First-principles data

At the MACE-MPA-0 (machine-learned potential) level, Ga₂Al₃P₅ [Cm] shows a formation energy per atom of -0.55 eV/atom.
According to vdW-DF-cx, LaIr₂B₂C [I4/mmm] (remark: doubtful: it includes the strain energy of another functional's geometry) has a formation energy per atom of -0.60 eV/atom.
According to hybrid DFT (HSE06), InSn [P6̄m2] (remark: doubtful: it includes the strain energy of another functional's geometry) has a formation energy per atom of 0.11 eV/atom.
At the r2SCAN+SOC level, Ti₄AuGaC₂ [P6̄m2] (remark: doubtful: it includes the strain energy of another functional's geometry) shows a formation energy per atom of -0.83 eV/atom.
According to rMS-RPBEl, Y5Pd4In [P4/mmm] (remark: doubtful: it includes the strain energy of another functional's geometry) has a formation energy per atom of -0.82 eV/atom.
According to PET-MAD-S 1.6 (machine-learned potential), Ti6ZnTe2 [P-62m] has a formation energy per atom of -0.44 eV/atom.
According to DFT (PBEsol), Co₈CN₃ [C2/m] has a formation energy per atom of -0.08 eV/atom.
At the DFT (PBEsol) level, Hf₃Pt₂NiAl₃ [P6̄2m] shows a formation energy per atom of -0.90 eV/atom.
According to hybrid DFT (HSE06), La₂YNi [P4mm] (remark: doubtful: it includes the strain energy of another functional's geometry) has a formation energy per atom of -0.12 eV/atom.
According to SevenNet-l3i5 (machine-learned potential), LaY₄Al₂ [R3̄m] has a formation energy per atom of -0.24 eV/atom.
According to r2SCAN+SOC, Pd₄Au₅ [Immm] (remark: doubtful: it includes the strain energy of another functional's geometry) has a formation energy per atom of -0.10 eV/atom.
At the hybrid DFT (HSE06) level, Ba₂GaSn₆ [Fm3̄m] (remark: doubtful: it includes the strain energy of another functional's geometry) shows a formation energy per atom of -0.33 eV/atom.
At the DFT (r2SCAN) level, LaY₅C₃Se₃ [Cm] shows a formation energy per atom of -1.41 eV/atom.
According to hybrid DFT (HSE06), CaPb₂SnTeS₃ [Pm] has a formation energy per atom of -0.86 eV/atom.
At the DFT (PBEsol) level, Ca₆SeTeS₄ [C2] shows a formation energy per atom of -2.05 eV/atom.
At the SevenNet-l3i5 (machine-learned potential) level, CaMg₅La₄ [P4/mmm] shows a formation energy per atom of -0.11 eV/atom.
According to r2SCAN+rVV10, CaRuO₃ [Pnma] (remark: doubtful: it includes the strain energy of another functional's geometry) has a formation energy per atom of -2.13 eV/atom.
At the PET-OMAD-S (machine-learned potential) level, Ti₂Al₃Pt₃ [Pmmn] shows a formation energy per atom of -0.75 eV/atom.
At the DFT (r2SCAN) level, Hf₈NbC₆ [C2/m] (remark: doubtful: it includes the strain energy of another functional's geometry) shows a formation energy per atom of -0.93 eV/atom.
According to DFT (LDA), Ca5ZnIn4 [P4/mmm] (remark: doubtful: it includes the strain energy of another functional's geometry) has a formation energy per atom of -0.49 eV/atom.
According to PET-OMAD-S (machine-learned potential), Ca₄Sn₂N [I4₁/amd] has a formation energy per atom of -0.85 eV/atom.
According to rSCAN, InGa₂AlSe₆ [C2/c] (remark: doubtful: it includes the strain energy of another functional's geometry) has a formation energy per atom of -0.71 eV/atom.
According to DFT (LDA), TiNb₅Mo₆ [Immm] (remark: doubtful: it includes the strain energy of another functional's geometry) has a formation energy per atom of -0.11 eV/atom.
According to BLYP, CoNiAu₂Sn₈ [I4/mmm] has a formation energy per atom of 0.01 eV/atom.
At the DFT (PBEsol) level, Ir₃Zn₇ [C2/m] shows a formation energy per atom of -0.20 eV/atom.
In experiments on H2MnOCl2 (Pnma), the formation enthalpy is -789.6 kJ/mol (298 K, quoted from the National Bureau of Standards tables). According to DFT (r2SCAN), H₂MnOCl₂ [Pnma] has a formation energy per atom of -1.36 eV/atom.
At the N12 level, Ti₆CON [P4₂nm] shows a formation energy per atom of -1.31 eV/atom.
At the r2SCAN+SOC level, ZrAu₂Al [Fm3̄m] shows a formation energy per atom of -0.61 eV/atom.
According to DFT (r2SCAN), Sr₂Pd₂Ga [Fdd2] (remark: doubtful: it includes the strain energy of another functional's geometry) has a formation energy per atom of -0.71 eV/atom.
According to hybrid DFT (HSE06), monoclinic InVO4 [C2/m] has a formation energy per atom of -2.11 eV/atom.
According to PET-OMat-S (machine-learned potential), Ti₂Co₃NiSi₃Ge [P1] has a formation energy per atom of -0.53 eV/atom.
At the MACE-MPA-0 (machine-learned potential) level, MgHg₂Hf₃Ti₃Ag₃ [Cmm2] shows a formation energy per atom of -0.11 eV/atom.